Relaxed structures from a DFT study of Ge on Te's site in Bi2Te3 (R-3m)

They can include metastable forms and reference structures, such as a clean host or a free molecule. Learned potentials proposed many of the starting structures, and made any amorphous part.

A periodic cell (Bi20GeTe29, charge -2), relaxed in r2SCAN+rVV10 with forces of up to 0.11 eV/Å left:
50
Lattice="-10.9873 3.8061 0 -2.1975 6.3435 -10.4599 -2.1975 -8.8809 -10.4599" pbc="T T T"
Bi -13.316 0.056 -19.063
Bi -8.828 -0.053 -18.815
Te -13.238 2.476 -17.204
Te -11.053 -1.312 -17.143
Te -6.612 -1.345 -17.135
Te -8.819 2.486 -17.102
Te -8.824 -2.491 -14.266
Te -4.366 -2.493 -14.283
Te -10.975 1.305 -14.271
Te -6.553 1.337 -14.281
Te -13.171 -2.526 -14.198
Te -13.16 5.168 -14.231
Bi -6.621 -3.778 -12.579
Bi -11.009 3.842 -12.553
Bi -13.2 0.011 -12.526
Bi -8.776 -0.015 -12.536
Bi -4.362 0.042 -12.547
Bi -6.588 3.819 -12.515
Bi -11.106 -3.862 -12.354
Bi -13.142 7.826 -12.327
Te -8.765 -5.078 -10.47
Te -4.43 -5.046 -10.462
Te -10.99 -1.258 -10.457
Te -6.592 -1.263 -10.475
Te -2.198 -1.268 -10.464
Te -8.789 2.531 -10.459
Te -4.393 2.529 -10.474
Te -10.954 6.318 -10.471
Te -6.617 6.349 -10.458
Bi -2.245 -6.577 -8.629
Bi -4.284 5.129 -8.57
Bi -8.795 -2.555 -8.413
Bi -4.369 -2.58 -8.369
Bi -11.026 1.226 -8.376
Bi -6.607 1.278 -8.395
Bi -2.184 1.261 -8.399
Bi -8.764 5.048 -8.356
Te -2.221 -3.894 -6.693
Te -4.409 -0.034 -6.656
Te -6.558 3.762 -6.669
Te -2.21 3.797 -6.73
Te -8.828 -0.066 -6.647
Te -11.014 3.767 -6.646
Te -6.564 -1.218 -3.825
Te -8.769 2.615 -3.799
Te -4.329 2.581 -3.79
Te -2.147 -1.203 -3.735
Bi -6.557 1.32 -2.118
Bi -2.07 1.213 -1.873
Ge -10.988 3.801 -0.009

A periodic cell (Bi20GeTe29), relaxed in r2SCAN+rVV10:
50
Lattice="-10.9873 3.8061 0 -2.1975 6.3435 -10.4599 -2.1975 -8.8809 -10.4599" pbc="T T T"
Bi -13.296 0.052 -19.01
Bi -8.84 -0.048 -18.816
Te -11.06 -1.316 -17.121
Te -6.641 -1.338 -17.075
Te -13.214 2.485 -17.115
Te -8.813 2.49 -17.113
Te -8.827 -2.519 -14.278
Te -4.36 -2.47 -14.267
Te -10.991 1.313 -14.27
Te -6.604 1.287 -14.259
Te -13.17 -2.53 -14.234
Te -13.16 5.151 -14.235
Bi -6.627 -3.792 -12.571
Bi -13.206 0.005 -12.511
Bi -8.834 -0.043 -12.539
Bi -4.421 0.039 -12.49
Bi -10.965 3.823 -12.498
Bi -6.595 3.809 -12.54
Bi -13.139 7.693 -12.54
Bi -11.095 -3.895 -12.412
Ge -2.201 -8.868 -10.46
Te -8.765 -5.068 -10.454
Te -6.601 -1.265 -10.467
Te -13.185 2.537 -10.466
Te -8.78 2.531 -10.466
Te -4.356 2.577 -10.482
Te -6.618 6.338 -10.472
Te -10.974 6.362 -10.484
Te -4.409 -5.091 -10.45
Te -11.028 -1.307 -10.447
Bi -4.293 5.163 -8.513
Bi -2.244 -6.433 -8.395
Bi -4.418 -2.559 -8.43
Bi -8.787 -2.543 -8.391
Bi -10.961 1.228 -8.441
Bi -6.55 1.307 -8.393
Bi -2.177 1.267 -8.416
Bi -8.758 5.06 -8.366
Te -2.22 -3.885 -6.696
Te -8.778 -0.017 -6.671
Te -4.391 -0.044 -6.661
Te -11.022 3.739 -6.665
Te -6.557 3.788 -6.658
Te -2.212 3.798 -6.694
Te -8.743 2.608 -3.854
Te -6.571 -1.222 -3.818
Te -2.168 -1.217 -3.817
Te -4.325 2.587 -3.815
Bi -6.544 1.314 -2.119
Bi -2.089 1.219 -1.924

A periodic cell (Bi20GeTe29, atomic moments summing to 1.1 μB), relaxed in r2SCAN+rVV10:
50
Lattice="-10.9873 3.8061 0 -2.1975 6.3435 -10.4599 -2.1975 -8.8809 -10.4599" pbc="T T T"
Bi -13.28 0.007 -18.907
Bi -8.821 -0.018 -18.862
Te -11.054 -1.291 -17.169
Te -6.65 -1.333 -17.104
Te -13.232 2.482 -17.115
Te -8.813 2.489 -17.116
Te -13.171 -2.479 -14.283
Te -4.385 -2.475 -14.261
Te -10.976 1.321 -14.273
Te -6.58 1.303 -14.256
Te -8.827 -2.517 -14.229
Te -13.162 5.157 -14.22
Bi -6.627 -3.762 -12.513
Bi -13.195 0.029 -12.522
Bi -8.81 -0.019 -12.532
Bi -4.397 0.037 -12.502
Bi -10.981 3.831 -12.513
Bi -6.585 3.814 -12.522
Bi -13.155 7.738 -12.459
Bi -11.136 -3.857 -12.419
Te -8.816 -5.075 -10.458
Te -4.399 -5.074 -10.465
Te -11.013 -1.283 -10.451
Te -6.607 -1.269 -10.462
Te -13.179 2.534 -10.456
Te -8.772 2.532 -10.451
Te -4.369 2.551 -10.464
Te -10.982 6.348 -10.461
Te -6.567 6.349 -10.47
Bi -2.241 -6.47 -8.465
Bi -4.266 5.131 -8.496
Bi -8.804 -2.552 -8.391
Bi -4.399 -2.566 -8.409
Bi -10.983 1.226 -8.401
Bi -2.185 1.244 -8.394
Bi -6.571 1.282 -8.382
Bi -8.761 5.033 -8.42
Te -2.221 -3.899 -6.697
Te -10.991 3.747 -6.658
Te -6.559 3.789 -6.694
Te -4.397 -0.054 -6.645
Te -8.797 -0.043 -6.649
Te -2.214 3.754 -6.64
Te -6.566 -1.222 -3.804
Te -2.157 -1.217 -3.807
Te -8.741 2.607 -3.818
Te -4.339 2.57 -3.768
Bi -6.574 1.295 -2.069
Bi -2.117 1.264 -2.027
Ge -0.011 0.001 -0.012

A periodic cell (Bi20GeTe29, charge -1, atomic moments summing to 0.5 μB), relaxed in r2SCAN+rVV10:
50
Lattice="-10.9873 3.8061 0 -2.1975 6.3435 -10.4599 -2.1975 -8.8809 -10.4599" pbc="T T T"
Bi -13.31 0.057 -19.041
Bi -8.833 -0.045 -18.823
Te -13.227 2.48 -17.16
Te -11.058 -1.307 -17.135
Te -6.634 -1.339 -17.109
Te -8.819 2.491 -17.12
Te -8.827 -2.498 -14.269
Te -4.367 -2.473 -14.274
Te -10.982 1.316 -14.271
Te -6.579 1.316 -14.273
Te -13.174 -2.523 -14.221
Te -13.157 5.178 -14.219
Bi -6.626 -3.78 -12.574
Bi -13.206 0.008 -12.52
Bi -8.806 -0.015 -12.542
Bi -4.39 0.045 -12.522
Bi -10.986 3.838 -12.525
Bi -6.587 3.823 -12.527
Bi -11.098 -3.871 -12.39
Bi -13.141 7.789 -12.42
Te -8.769 -5.073 -10.469
Te -4.42 -5.068 -10.462
Te -11.011 -1.277 -10.455
Te -6.597 -1.258 -10.47
Te -2.198 -1.265 -10.469
Te -8.789 2.532 -10.454
Te -4.379 2.555 -10.473
Te -10.962 6.341 -10.47
Te -6.62 6.342 -10.466
Bi -2.242 -6.478 -8.489
Bi -4.294 5.146 -8.543
Bi -4.405 -2.56 -8.418
Bi -8.796 -2.548 -8.413
Bi -10.988 1.238 -8.423
Bi -6.58 1.296 -8.389
Bi -2.182 1.27 -8.413
Bi -8.762 5.06 -8.354
Te -2.227 -3.906 -6.716
Te -8.807 -0.043 -6.668
Te -4.402 -0.046 -6.663
Te -11.022 3.751 -6.658
Te -6.56 3.775 -6.655
Te -2.213 3.798 -6.715
Te -6.565 -1.218 -3.821
Te -2.158 -1.206 -3.776
Te -8.75 2.619 -3.828
Te -4.327 2.587 -3.801
Bi -6.552 1.32 -2.115
Bi -2.083 1.221 -1.9
Ge -0.002 -0.001 -0.008

A periodic cell (Bi20GeTe29, charge -2), relaxed in r2SCAN+rVV10 with forces of up to 0.12 eV/Å left:
50
Lattice="-10.9873 3.8061 0 -2.1975 6.3435 -10.4599 -2.1975 -8.8809 -10.4599" pbc="T T T"
Bi -13.133 0.035 -18.862
Bi -8.75 0 -18.854
Te -10.992 -1.304 -17.107
Te -6.594 -1.331 -17.066
Te -8.823 2.498 -17.116
Te -13.277 2.462 -17.014
Ge -4.374 -2.514 -14.508
Te -13.149 -2.475 -14.27
Te -8.744 -2.457 -14.279
Te -10.978 1.343 -14.257
Te -6.591 1.289 -14.251
Te -13.188 5.093 -14.23
Te -8.754 5.126 -14.213
Bi -6.397 -3.66 -12.729
Bi -4.442 -0.266 -12.717
Bi -13.366 0.144 -12.725
Bi -10.948 -3.762 -12.493
Bi -8.82 0.013 -12.493
Bi -11.008 3.83 -12.482
Bi -6.571 3.793 -12.494
Bi -13.192 7.591 -12.487
Te -4.381 -5.071 -10.45
Te -13.174 -5.064 -10.446
Te -8.75 -5.076 -10.445
Te -11.013 -1.273 -10.423
Te -6.646 -1.302 -10.408
Te -2.206 -1.256 -10.429
Te -8.789 2.537 -10.437
Te -4.391 2.541 -10.401
Te -6.577 6.343 -10.441
Te -10.971 6.352 -10.44
Bi -2.223 -6.387 -8.368
Bi -8.872 -2.556 -8.427
Bi -4.426 -2.568 -8.394
Bi -11.023 1.232 -8.411
Bi -6.595 1.226 -8.408
Bi -2.201 1.258 -8.405
Bi -4.369 4.997 -8.406
Bi -8.777 5.061 -8.369
Te -8.819 -0.056 -6.662
Te -4.413 -0.055 -6.653
Te -11.006 3.746 -6.651
Te -2.234 -3.86 -6.637
Te -6.606 3.756 -6.633
Te -2.178 3.782 -6.626
Te -2.164 -1.225 -3.769
Te -8.764 2.588 -3.765
Te -4.329 2.602 -3.83
Bi -6.546 1.327 -2.034
Bi -2.172 1.32 -2.05

A periodic cell (Bi20GeTe29), relaxed in r2SCAN+rVV10:
50
Lattice="-10.9873 3.8061 0 -2.1975 6.3435 -10.4599 -2.1975 -8.8809 -10.4599" pbc="T T T"
Bi -8.768 0.052 -18.916
Bi -13.097 0.073 -18.846
Te -10.967 -1.295 -17.123
Te -13.244 2.493 -17.062
Te -8.842 2.474 -17.114
Te -6.62 -1.252 -17.028
Ge -4.382 -2.829 -14.947
Te -13.118 -2.564 -14.295
Te -8.791 -2.482 -14.285
Te -10.971 1.329 -14.274
Te -6.584 1.317 -14.207
Te -13.196 5.115 -14.214
Bi -13.407 0.03 -12.968
Bi -6.436 -3.755 -12.831
Bi -10.93 -3.776 -12.458
Bi -8.835 0.018 -12.482
Bi -10.996 3.842 -12.473
Bi -6.631 3.871 -12.505
Bi -13.141 7.667 -12.511
Bi -4.447 0.204 -12.351
Te -8.726 -5.057 -10.465
Te -4.376 -5.055 -10.465
Te -4.407 2.499 -10.485
Te -6.61 -1.27 -10.412
Te -2.191 -1.255 -10.359
Te -11.028 -1.249 -10.418
Te -8.799 2.522 -10.435
Te -10.999 6.327 -10.427
Te -6.563 6.304 -10.431
Te -2.21 6.323 -10.434
Bi -2.216 -6.331 -8.422
Bi -4.464 -2.592 -8.358
Bi -8.876 -2.532 -8.431
Bi -2.169 1.065 -8.445
Bi -10.98 1.199 -8.36
Bi -6.623 1.183 -8.391
Bi -8.774 5.067 -8.361
Bi -4.363 5.163 -8.191
Te -2.237 -3.877 -6.623
Te -8.82 -0.077 -6.603
Te -4.42 -0.072 -6.627
Te -11.003 3.734 -6.628
Te -6.609 3.751 -6.615
Te -2.182 3.991 -6.375
Te -6.593 -1.212 -3.795
Te -2.179 -1.208 -3.776
Te -4.38 2.534 -3.804
Te -8.742 2.603 -3.755
Bi -6.572 1.283 -2.007
Bi -2.181 1.29 -1.993

A periodic cell (Bi20GeTe29, charge +2), relaxed in r2SCAN+rVV10:
50
Lattice="-10.9873 3.8061 0 -2.1975 6.3435 -10.4599 -2.1975 -8.8809 -10.4599" pbc="T T T"
Bi -8.946 0.026 -18.985
Bi -13.141 0.073 -18.923
Te -11.021 -1.288 -17.132
Te -6.599 -1.308 -17.054
Te -8.848 2.459 -17.072
Te -13.325 2.48 -17.045
Ge -4.596 -2.628 -15.501
Te -13.158 -2.481 -14.25
Te -8.787 -2.472 -14.307
Te -11.024 1.312 -14.202
Te -6.549 1.329 -14.222
Te -13.204 5.098 -14.198
Bi -6.429 -3.704 -12.816
Bi -10.974 -3.82 -12.59
Bi -8.767 0.036 -12.511
Bi -10.981 3.846 -12.476
Bi -6.637 3.864 -12.531
Bi -13.16 7.646 -12.52
Bi -13.105 -0.118 -12.39
Bi -4.445 0.186 -12.323
Te -8.703 -5.013 -10.498
Te -11.06 -1.217 -10.534
Te -4.411 2.5 -10.469
Te -2.213 6.341 -10.46
Te -4.437 -5.06 -10.442
Te -6.65 -1.28 -10.409
Te -8.788 2.523 -10.434
Te -6.581 6.33 -10.418
Te -11.001 6.357 -10.418
Te -2.201 -1.226 -10.344
Bi -2.238 -6.328 -8.437
Bi -2.188 1.1 -8.44
Bi -6.624 1.202 -8.371
Bi -8.807 5.052 -8.381
Bi -4.425 5.137 -8.355
Bi -8.748 -2.572 -8.261
Bi -4.436 -2.573 -8.331
Bi -10.975 1.254 -8.331
Te -6.607 3.765 -6.652
Te -2.235 -3.868 -6.624
Te -8.829 -0.065 -6.575
Te -4.419 -0.057 -6.615
Te -11.012 3.751 -6.616
Te -2.208 3.938 -6.513
Te -6.597 -1.209 -3.807
Te -2.181 -1.209 -3.789
Te -8.752 2.57 -3.814
Te -4.371 2.584 -3.832
Bi -6.587 1.303 -2.064
Bi -2.216 1.29 -2.041

A periodic cell (Bi20GeTe29, charge +4), relaxed in r2SCAN+rVV10:
50
Lattice="-10.9873 3.8061 0 -2.1975 6.3435 -10.4599 -2.1975 -8.8809 -10.4599" pbc="T T T"
Bi -13.327 -0.256 -18.873
Bi -8.887 -0.092 -18.884
Te -13.238 2.483 -17.402
Te -11.082 -1.349 -17.104
Te -6.678 -1.323 -17.091
Te -8.802 2.443 -17.094
Ge -13.616 2.333 -14.728
Te -13.249 -2.479 -14.281
Te -13.141 5 -14.316
Te -8.804 5.059 -14.305
Te -8.823 -2.502 -14.232
Te -11.067 1.305 -14.242
Te -6.568 1.255 -14.2
Bi -11.077 -3.827 -12.644
Bi -6.617 3.831 -12.563
Bi -6.865 -3.981 -12.435
Bi -8.672 -0.058 -12.357
Bi -4.349 0.208 -12.353
Bi -10.904 3.785 -12.434
Bi -13.195 7.832 -12.421
Bi -13.08 -0.155 -12.296
Te -8.869 -5.101 -10.548
Te -4.48 -5.087 -10.453
Te -11.067 -1.324 -10.487
Te -6.573 -1.254 -10.461
Te -8.801 2.514 -10.456
Te -4.385 2.503 -10.525
Te -11.013 6.306 -10.467
Te -6.649 6.318 -10.472
Te -2.254 6.313 -10.51
Te -2.201 -1.284 -10.419
Bi -2.392 -6.259 -8.403
Bi -10.986 1.272 -8.391
Bi -8.821 5.032 -8.385
Bi -4.357 -2.58 -8.334
Bi -8.589 -2.487 -8.336
Bi -2.222 1.17 -8.343
Bi -6.583 1.261 -8.334
Bi -4.49 5.093 -8.336
Te -2.236 -3.867 -6.6
Te -4.438 -0.075 -6.612
Te -8.79 -0.04 -6.635
Te -11.033 3.731 -6.624
Te -6.657 3.769 -6.607
Te -2.322 3.75 -6.592
Te -8.818 2.544 -3.858
Te -2.194 -1.221 -3.811
Te -4.466 2.55 -3.833
Bi -6.658 1.199 -2.105
Bi -2.281 1.285 -2.082

A periodic cell (Bi20GeTe29, charge -1, atomic moments summing to 0.6 μB), relaxed in r2SCAN+rVV10 with forces of up to 0.11 eV/Å left:
50
Lattice="-10.9873 3.8061 0 -2.1975 6.3435 -10.4599 -2.1975 -8.8809 -10.4599" pbc="T T T"
Te -15.373 1.267 -20.907
Bi -13.133 0.035 -18.851
Bi -8.763 0.025 -18.871
Te -10.982 -1.295 -17.108
Te -6.597 -1.324 -17.082
Te -13.251 2.477 -17.033
Ge -4.345 -2.496 -14.403
Te -13.14 -2.502 -14.276
Te -8.761 -2.478 -14.275
Te -10.971 1.335 -14.261
Te -6.602 1.311 -14.259
Te -13.173 5.11 -14.241
Te -8.766 5.126 -14.223
Bi -6.428 -3.69 -12.715
Bi -4.449 -0.132 -12.706
Bi -13.323 0.078 -12.744
Bi -10.939 -3.782 -12.481
Bi -8.822 0.016 -12.489
Bi -11.004 3.835 -12.469
Bi -6.584 3.827 -12.484
Bi -13.188 7.616 -12.48
Te -8.757 -5.076 -10.434
Te -4.374 -5.065 -10.444
Te -11.001 -1.265 -10.418
Te -6.623 -1.279 -10.42
Te -2.205 -1.239 -10.413
Te -8.788 2.535 -10.439
Te -4.383 2.501 -10.441
Te -10.975 6.348 -10.436
Te -6.568 6.334 -10.446
Bi -2.214 -6.369 -8.382
Bi -4.419 -2.553 -8.389
Bi -8.848 -2.529 -8.426
Bi -11.006 1.234 -8.404
Bi -6.584 1.233 -8.411
Bi -2.187 1.227 -8.416
Bi -4.366 5.032 -8.366
Bi -8.774 5.066 -8.373
Te -6.611 -3.844 -6.653
Te -2.225 -3.858 -6.636
Te -8.808 -0.043 -6.647
Te -4.405 -0.039 -6.639
Te -10.996 3.76 -6.641
Te -6.603 3.763 -6.635
Te -2.188 3.835 -6.59
Te -2.17 -1.219 -3.775
Te -8.764 2.585 -3.762
Te -4.347 2.595 -3.81
Bi -6.557 1.317 -2.018
Bi -2.176 1.312 -2.032

A periodic cell (Bi20GeTe29, charge +1, atomic moments summing to 0.6 μB), relaxed in r2SCAN+rVV10:
50
Lattice="-10.9873 3.8061 0 -2.1975 6.3435 -10.4599 -2.1975 -8.8809 -10.4599" pbc="T T T"
Bi -8.814 0.037 -18.901
Bi -13.104 0.071 -18.887
Te -10.982 -1.289 -17.125
Te -13.267 2.491 -17.069
Te -8.876 2.494 -17.127
Te -6.557 -1.302 -16.975
Ge -4.443 -2.781 -15.185
Te -13.136 -2.527 -14.278
Te -8.795 -2.477 -14.294
Te -11.02 1.325 -14.253
Te -6.592 1.335 -14.22
Te -13.209 5.121 -14.218
Bi -6.43 -3.757 -12.83
Bi -13.348 -0.014 -12.774
Bi -10.938 -3.779 -12.48
Bi -8.827 0.022 -12.5
Bi -11.003 3.852 -12.49
Bi -6.645 3.877 -12.521
Bi -13.145 7.671 -12.514
Bi -4.452 0.228 -12.34
Te -4.41 -5.053 -10.472
Te -8.701 -5.048 -10.473
Te -11.102 -1.2 -10.503
Te -4.423 2.521 -10.483
Te -6.638 -1.261 -10.434
Te -2.208 -1.237 -10.372
Te -8.807 2.529 -10.444
Te -11.005 6.341 -10.425
Te -6.564 6.318 -10.419
Te -2.208 6.333 -10.442
Bi -2.186 1.076 -8.457
Bi -2.218 -6.324 -8.423
Bi -4.463 -2.578 -8.367
Bi -8.855 -2.531 -8.413
Bi -10.993 1.225 -8.369
Bi -6.639 1.195 -8.397
Bi -8.79 5.056 -8.375
Bi -4.384 5.156 -8.241
Te -2.251 -3.86 -6.631
Te -8.841 -0.066 -6.613
Te -4.432 -0.064 -6.638
Te -11.013 3.747 -6.633
Te -6.613 3.758 -6.633
Te -2.18 3.939 -6.444
Te -6.605 -1.205 -3.812
Te -2.18 -1.208 -3.787
Te -4.381 2.539 -3.824
Te -8.745 2.602 -3.769
Bi -6.582 1.285 -2.032
Bi -2.198 1.278 -2.014

A periodic cell (Bi20GeTe29, charge +3, atomic moments summing to 0.6 μB), relaxed in r2SCAN+rVV10 with forces of up to 0.10 eV/Å left:
50
Lattice="-10.9873 3.8061 0 -2.1975 6.3435 -10.4599 -2.1975 -8.8809 -10.4599" pbc="T T T"
Bi -13.283 -0.219 -18.918
Bi -8.883 -0.071 -18.862
Te -13.232 2.458 -17.411
Te -11.088 -1.352 -17.106
Te -6.664 -1.319 -17.101
Te -8.835 2.448 -17.095
Ge -13.639 2.292 -14.693
Te -13.252 -2.472 -14.28
Te -13.152 4.981 -14.279
Te -8.804 5.061 -14.285
Te -8.808 -2.495 -14.246
Te -11.084 1.296 -14.242
Te -6.561 1.252 -14.193
Bi -11.055 -3.794 -12.623
Bi -6.76 -3.938 -12.489
Bi -6.617 3.827 -12.541
Bi -13.201 -0.094 -12.374
Bi -8.691 -0.064 -12.362
Bi -10.913 3.786 -12.414
Bi -13.198 7.79 -12.44
Bi -4.361 0.173 -12.341
Te -8.816 -5.061 -10.564
Te -4.49 -5.095 -10.453
Te -11.083 -1.289 -10.48
Te -6.581 -1.27 -10.471
Te -4.401 2.505 -10.479
Te -11.018 6.285 -10.477
Te -6.648 6.319 -10.472
Te -2.241 6.296 -10.521
Te -2.206 -1.286 -10.386
Te -8.8 2.501 -10.441
Bi -2.36 -6.286 -8.432
Bi -8.656 -2.472 -8.388
Bi -10.993 1.259 -8.383
Bi -8.817 5.028 -8.38
Bi -4.459 5.089 -8.356
Bi -4.37 -2.594 -8.316
Bi -6.593 1.25 -8.32
Bi -2.224 1.187 -8.337
Te -2.235 -3.891 -6.603
Te -8.806 -0.054 -6.619
Te -4.442 -0.085 -6.6
Te -11.031 3.738 -6.616
Te -6.644 3.768 -6.612
Te -2.29 3.785 -6.599
Te -2.199 -1.235 -3.811
Te -4.448 2.545 -3.84
Te -8.817 2.558 -3.842
Bi -6.641 1.225 -2.093
Bi -2.273 1.277 -2.084

A periodic cell (Bi20GeTe29, charge +4), relaxed in r2SCAN+rVV10:
50
Lattice="-10.9873 3.8061 0 -2.1975 6.3435 -10.4599 -2.1975 -8.8809 -10.4599" pbc="T T T"
Bi -13.384 -0.018 -19.054
Bi -8.819 0.073 -18.78
Te -13.193 2.513 -17.267
Te -11.148 -1.249 -17.138
Te -6.674 -1.27 -17.044
Te -8.785 2.531 -16.994
Ge -13.028 0.042 -15.604
Te -13.224 5.126 -14.259
Te -8.842 -2.503 -14.225
Te -6.569 1.33 -14.182
Te -13.269 -2.492 -14.085
Te -10.945 1.281 -14.095
Bi -13.244 7.701 -12.609
Bi -11.058 -3.835 -12.496
Bi -8.677 -0.071 -12.461
Bi -11.051 3.916 -12.474
Bi -6.691 3.891 -12.512
Bi -6.805 -3.894 -12.41
Bi -4.383 0.281 -12.303
Bi -13.032 -0.048 -12.119
Te -8.797 -5.045 -10.531
Te -4.429 2.577 -10.481
Te -11.063 6.371 -10.526
Te -4.472 -5.055 -10.377
Te -11.012 -1.276 -10.409
Te -6.565 -1.222 -10.398
Te -2.211 -1.214 -10.357
Te -8.857 2.561 -10.392
Te -6.714 6.378 -10.412
Bi -8.917 4.923 -8.49
Bi -2.318 -6.324 -8.404
Bi -6.641 1.267 -8.355
Bi -8.635 -2.472 -8.256
Bi -4.376 -2.514 -8.291
Bi -2.253 1.223 -8.323
Bi -11.042 1.274 -8.279
Bi -4.559 5.194 -8.349
Te -2.283 3.862 -6.657
Te -2.257 -3.859 -6.578
Te -8.829 -0.014 -6.554
Te -4.454 0.009 -6.578
Te -11.074 3.782 -6.585
Te -6.706 3.824 -6.65
Te -8.833 2.627 -3.853
Te -6.656 -1.224 -3.832
Te -2.287 -1.163 -3.823
Te -4.467 2.636 -3.8
Bi -6.708 1.267 -2.12
Bi -2.395 1.277 -2.008
Te -0.118 0.028 -0.021

A periodic cell (Bi20GeTe29, charge +4), relaxed in r2SCAN+rVV10:
50
Lattice="-10.9873 3.8061 0 -2.1975 6.3435 -10.4599 -2.1975 -8.8809 -10.4599" pbc="T T T"
Bi -8.951 0.085 -18.926
Bi -13.276 -0.122 -18.816
Te -6.571 -1.271 -17.366
Te -11.006 -1.326 -17.124
Te -13.177 2.467 -17.143
Te -8.757 2.45 -17.049
Ge -6.148 -1.566 -14.722
Te -6.441 1.162 -14.289
Te -13.139 5.049 -14.261
Te -8.738 5.078 -14.274
Te -13.137 -2.505 -14.244
Te -8.714 -2.487 -14.224
Te -10.934 1.27 -14.231
Bi -13.157 7.608 -12.609
Bi -11.171 -3.944 -12.485
Bi -8.698 0.09 -12.457
Bi -10.939 3.798 -12.52
Bi -12.985 -0.082 -12.364
Bi -6.577 3.997 -12.412
Bi -6.739 -3.985 -12.312
Bi -4.261 0.169 -12.277
Te -10.944 -1.243 -10.558
Te -8.823 -5.105 -10.471
Te -4.382 -5.119 -10.451
Te -8.728 2.528 -10.466
Te -4.332 2.5 -10.495
Te -10.977 6.339 -10.475
Te -6.569 6.307 -10.496
Te -2.215 6.285 -10.504
Te -6.545 -1.256 -10.426
Te -13.12 2.528 -10.393
Bi -2.024 -6.285 -8.47
Bi -4.334 -2.576 -8.394
Bi -6.581 1.182 -8.37
Bi -8.803 5.048 -8.411
Bi -2.18 1.189 -8.331
Bi -10.923 1.291 -8.339
Bi -4.433 4.939 -8.315
Bi -8.676 -2.532 -8.198
Te -2.142 -3.865 -6.658
Te -4.389 -0.088 -6.62
Te -8.765 -0.035 -6.558
Te -6.631 3.745 -6.628
Te -10.976 3.759 -6.606
Te -2.257 3.759 -6.549
Te -8.761 2.557 -3.851
Te -2.178 -1.231 -3.835
Te -4.391 2.592 -3.786
Bi -6.634 1.211 -2.089
Bi -2.198 1.283 -2.093

A periodic cell (Bi20GeTe29, charge +3, atomic moments summing to 0.6 μB), relaxed in r2SCAN+rVV10:
50
Lattice="-10.9873 3.8061 0 -2.1975 6.3435 -10.4599 -2.1975 -8.8809 -10.4599" pbc="T T T"
Bi -8.793 0.005 -18.884
Bi -13.115 0.023 -18.841
Te -6.519 -1.291 -17.201
Te -10.98 -1.271 -17.072
Te -13.166 2.52 -17.096
Te -8.722 2.442 -17.017
Ge -6.661 -3.809 -15.54
Te -13.109 -2.478 -14.228
Te -8.775 -2.406 -14.172
Te -10.884 1.289 -14.181
Te -6.444 1.33 -14.217
Te -13.109 5.092 -14.233
Te -8.76 5.102 -14.25
Bi -10.947 -3.868 -12.589
Bi -13.134 7.66 -12.587
Bi -10.932 3.808 -12.463
Bi -6.55 3.876 -12.548
Bi -6.509 -3.848 -12.384
Bi -12.954 -0.084 -12.351
Bi -8.63 0.172 -12.399
Bi -4.288 0.187 -12.348
Te -13.102 -5.077 -10.479
Te -10.917 -1.227 -10.504
Te -4.335 2.469 -10.493
Te -8.761 -5.086 -10.445
Te -4.349 -5.073 -10.429
Te -6.527 -1.24 -10.363
Te -13.128 2.533 -10.366
Te -8.71 2.562 -10.412
Te -10.994 6.302 -10.375
Te -6.571 6.354 -10.449
Bi -4.335 5.144 -8.554
Bi -2.053 -6.294 -8.413
Bi -6.544 1.151 -8.374
Bi -10.911 1.294 -8.353
Bi -8.8 5.159 -8.375
Bi -4.317 -2.56 -8.307
Bi -2.16 1.175 -8.339
Bi -8.645 -2.573 -8.203
Te -6.488 3.825 -6.671
Te -2.187 3.778 -6.655
Te -2.128 -3.857 -6.604
Te -4.381 -0.074 -6.573
Te -8.748 -0.041 -6.572
Te -10.946 3.778 -6.601
Te -2.124 -1.185 -3.809
Te -8.709 2.545 -3.841
Te -4.407 2.491 -3.636
Bi -6.658 1.213 -1.972
Bi -2.08 1.284 -1.965

A periodic cell (Bi20GeTe29, charge +2), relaxed in r2SCAN+rVV10 with forces of up to 0.18 eV/Å left:
50
Lattice="-10.9873 3.8061 0 -2.1975 6.3435 -10.4599 -2.1975 -8.8809 -10.4599" pbc="T T T"
Bi -13.125 0.025 -18.949
Bi -8.94 0.011 -18.948
Te -11.011 -1.31 -17.124
Te -8.878 2.478 -17.102
Te -6.584 -1.336 -17.037
Te -13.331 2.455 -17.047
Ge -4.528 -2.608 -15.561
Te -8.748 -2.502 -14.279
Te -13.159 -2.525 -14.241
Te -11.06 1.287 -14.22
Te -6.583 1.323 -14.25
Te -13.205 5.093 -14.234
Bi -6.338 -3.701 -12.743
Bi -10.953 -3.815 -12.558
Bi -8.801 0.01 -12.535
Bi -11.002 3.807 -12.512
Bi -6.652 3.841 -12.531
Bi -13.153 7.639 -12.523
Bi -13.182 -0.155 -12.417
Bi -4.445 0.174 -12.393
Te -8.675 -5.043 -10.485
Te -11.082 -1.216 -10.54
Te -4.412 2.469 -10.509
Te -2.201 6.316 -10.455
Te -4.434 -5.099 -10.433
Te -6.663 -1.29 -10.429
Te -2.221 -1.231 -10.365
Te -8.808 2.516 -10.441
Te -10.993 6.345 -10.415
Te -6.572 6.304 -10.408
Bi -2.191 1.084 -8.469
Bi -2.218 -6.341 -8.43
Bi -6.617 1.215 -8.384
Bi -10.986 1.255 -8.356
Bi -8.803 5.032 -8.384
Bi -4.446 -2.578 -8.34
Bi -8.754 -2.549 -8.341
Bi -4.406 5.123 -8.346
Te -6.598 3.752 -6.657
Te -2.241 -3.874 -6.637
Te -8.827 -0.062 -6.616
Te -4.424 -0.06 -6.633
Te -11.021 3.749 -6.629
Te -2.199 3.911 -6.506
Te -6.603 -1.225 -3.813
Te -2.189 -1.241 -3.789
Te -8.751 2.563 -3.803
Te -4.348 2.586 -3.807
Bi -6.577 1.287 -2.072
Bi -2.229 1.241 -2.034
